Computed values

compound  symmetry  case  functional  remark  result  expt.
AlKO₄Si  P31c  -  r²SCAN  -  lattice parameter a 5.151 angstrom; cell length c 8.776 angstrom  a = 5.16, c = 8.71 Å (trigonal kalsilite, stuffed tridymite type, diffraction)
CoNi₂Si₆  Immm  Vac_Ni⁰ defect, supercell size: 36 atoms  r²SCAN  -  DOS within ~0.4 eV of E_F 0.178 states/eV per atom  -
FeMo₃  Fm3̄m  -  EAM (force field)  -  G_H 104.9 GPa; E_VRH 269.0 GPa; highest Γ-point phonon frequency of the simulation cell 243.2 cm⁻¹; ΔH_mix from the Im3̄m end members Mo and Fe -28.10 meV/atom; Poisson's ratio (Voigt–Reuss–Hill average) 0.282; longitudinal sound speed in the polycrystalline material 5.963 km s⁻¹  -
(112̄0)-oriented Hg₄SeTe₄Zn surface  R3m  9.0 Å thick film  LDA  -  ionization potential (IP) 5.16 eV  -
Li2AgCd  F-43m  (110) surface, 9.1 Å film  GGA-PBE  doubtful: it includes the strain energy of another functional's geometry  surface formation energy 0.75 J/m²  -
(0 0 1)-oriented cristobalite-type GeO₂ surface  P4₁2₁2  10.8 Å thick film  LDA  -  ionization potential (IP) 8.26 eV  -
(1 0 0)-oriented C16 Al₂Cu surface  -  12.1 Å thick film  PBEsol+D3(BJ)  doubtful: it includes the strain energy of another functional's geometry  surface formation energy 2.05 J/m²  -
(112̄0)-oriented AlTa surface  R3̄m  5.8 Å thick film  GGA-PBE  -  surface formation energy 1.83 J/m²  -
AsBi₂O₈V  C2  neutral vanadium antisite on the Bi site (site 2 of 2), supercell size: 24 atoms, reference: pure elements  GGA-PBE  -  formation energy E_f -0.29 eV  -
(0001)-oriented hexagonal Ni₃Sn surface  -  6.4 Å thick film  GGA-PBE  -  mean nearest-neighbour (NN) spacing 2.564 angstrom; slab thickness d between the centres of the outermost atoms 4.594 angstrom; minimum atomic pair distance r_min 2.537 angstrom  -
FeS  -  two-dimensional structure  GGA-PBEsol  -  lattice parameter a 3.543 angstrom; mean nearest-neighbour (NN) spacing 2.146 angstrom; vertical distance between the top and bottom atoms 2.423 angstrom; average nearest-neighbor distance around S (CN = 4) 2.146 angstrom  -
InN  F4̄3m  Pb_In defect, 1 of 16 replaced  MACE-MPA-0 (machine-learned potential)  -  substitutional energy 1.55 eV  -
(1 0 0)-oriented As₂Ga₃P surface  I4̄m2  6.0 Å thick film  GGA-PBEsol  -  ionization potential (IP) 5.16 eV  -
C₅NbTa₄  R3̄m  Si_C defect (site 2 of 3), 1 of 20 replaced  GGA-PBEsol  -  substitutional energy 3.63 eV  -
ScGe2SbTe5  P3m1  -  LDA  -  calculated largest energy gap near the Fermi level 0.287 eV; calculated ε(lowest unoccupied) − ε(highest occupied) 0.287 eV  -
AsIn₂P  P4̄m2  -  MACE-MPA-0 (machine-learned potential)  -  highest Γ-point phonon frequency of the simulation cell 299.9 cm⁻¹; E_mix (ref. InAs and InP, both F4̄3m) 0.136 meV/atom  -
C₃Ge₅  P4̄3m  -  r²SCAN  -  G_H 108.5 GPa; E_VRH 257.7 GPa; highest Γ-point phonon frequency of the simulation cell 615.0 cm⁻¹; ΔH_mix from the Fd3̄m end members C and Ge 571.6 meV/atom; Poisson's ratio (Voigt–Reuss–Hill average) 0.188; empirically estimated Vickers hardness 16.38 GPa  -
Al₃Hg₂InSe₈  C2  -  GGA-PBEsol  -  m_e* 0.14 m0  -
(1 0 0)-oriented Al₃As₂P surface  I4̄m2  6.0 Å thick film  PBEsol+D3(BJ)  -  calculated lowest direct band-gap energy E_dir 0.479 eV  -
(1 1 0)-oriented AgGaTe₂ surface  I4̄2d  11.1 Å thick film  HSE06  -  calculated lowest direct band-gap energy E_dir 2.028 eV  bulk AgGaTe2 (chalcopyrite, I-42d): band gap = 1.32 eV (direct)
NiOS  R3m  -  GGA-PBEsol  -  calculated VBM–CBM gap 0.00 eV  -
Si3C2Ge  I-4m2  P substituting for Ge, 1 in 5  r2SCAN+rVV10  doubtful: it includes the strain energy of another functional's geometry  substitutional energy -1.04 eV  -
thortveitite (Sc2Si2O7)  C2/m  -  MACE-MPA-0+D3(BJ) (machine-learned potential)  -  formation energy -3.40 eV atom⁻¹  -
In2TeSe  Cm  sheet, 2 layers  HSE06@PBE  -  calculated lowest direct band-gap energy E_dir 1.552 eV  -